Simulation summary

We ran rSCAN on RbNbO3 [P4mm, #99] (remark: doubtful: it relaxed to a cell whose proportions differ from the given one's by over 8%) and found that its volume is 16.2 Å³ per atom. As measured, RbNbO3 (P-1) has a volume of 17.24 Å³/atom (diffraction).

We ran GGA-PBEsol on NaBiS2 [P4/mmm, #123] and found that its volume is 22.4 Å³ per atom.

We ran r2SCAN meta-GGA on Zr3Co2Cu [P4/mmm, #123] and found that its volume is 16.3 Å³ per atom.

When RbOsOBr4 [C2/m, #12] is calculated with r2SCAN+D3(BJ), the volume is 26.3 Å³ per atom.

When AgCuIn [P-6m2, #187] is calculated with GGA-PBEsol, the volume is 16.7 Å³ per atom.

We ran r2SCAN meta-GGA on TaNb2W5 [Cmcm, #63] and found that its volume is 16.6 Å³ per atom.

We ran PET-OMAD-S (machine-learned potential) on Pt4In3Sn [I4/mmm, #139] and found that its volume is 17.7 Å³ per atom.

When Ag8Ge [I4/mmm, #139] is calculated with HSE06 hybrid DFT, the volume is 17.7 Å³ per atom.

We ran MACE-MPA-0 (machine-learned potential) on OsRhPtNi [Pmmm, #47] and found that its volume is 13.8 Å³ per atom.

When VTa2TiN4 [P3m1, #156] is calculated with GGA-PBEsol, the volume is 9.9 Å³ per atom.

We ran PET-MAD-S 1.6 (machine-learned potential) on ZnGa2SnN4 [Pm, #6] and found that its volume is 12.4 Å³ per atom.

We ran PET-MAD-S 1.6 (machine-learned potential) on Ti2WAl2 [P4/mbm, #127] and found that its volume is 15.7 Å³ per atom.

When wurtzite CdO [P63mc] (+2% uniaxial strain along [11-20]) is calculated with GGA-PBEsol, the volume is 16.2 Å³ per atom. When unstrained CdO (Fm-3m) is measured, the volume is 12.94 Å³/atom (diffraction).

We ran GGA-PBEsol on Zr3NbTi2Ge4 [Amm2, #38] (biaxial ε_∥ = +0.8%, (100) plane) and found that its volume is 17.6 Å³ per atom.

When zircon-type YVO4 (biaxial ε_∥ = -2%, (100) plane) is calculated with HSE06 hybrid DFT, the volume is 12.9 Å³ per atom. In the lab, unstrained YVO4 (I41/amd) shows a volume of 13.28 Å³/atom (diffraction).

When In4Al2P3As3 [P3m1, #156] is calculated with GFN1-xTB (tight binding), the volume is 24.8 Å³ per atom.

We ran r2SCAN meta-GGA on UWN4 [P4/mmm, #123] (biaxial ε_∥ = +1.5%, (001) plane) and found that its volume is 11.2 Å³ per atom.

We ran PET-OMat-S (machine-learned potential) on Cu4NiSi2S7 [C2, #5] (pressure: 3 GPa) and found that its volume is 17.0 Å³ per atom. Measurements on Cu4NiSi2S7 (C2) at ambient pressure find a volume of 17.69 Å³/atom (diffraction).

When Ta5WCo4 [P4/mmm, #123] is calculated with EAM (force field), the volume is 14.8 Å³ per atom.

When UNi5 [F-43m] (+2% biaxial strain in the (001) plane) is calculated with GGA-PBEsol, the volume is 12.6 Å³ per atom.

When HfScRu [Pmmm, #47] (uniaxial [010] strain of +1.5%) is calculated with GGA-PBEsol, the volume is 18.2 Å³ per atom.

When TaNbRu3 [I4mm, #107] is calculated with r2SCAN meta-GGA, the volume is 15.7 Å³ per atom.

We ran SevenNet-0 (machine-learned potential) on In4NAs3 [Pmm2, #25] (biaxial ε_∥ = +0.75%, (001) plane) and found that its volume is 26.1 Å³ per atom.

When Cd2SeO [P-4m2, #115] is calculated with MACE-MPA-0 (machine-learned potential), the volume is 22.2 Å³ per atom.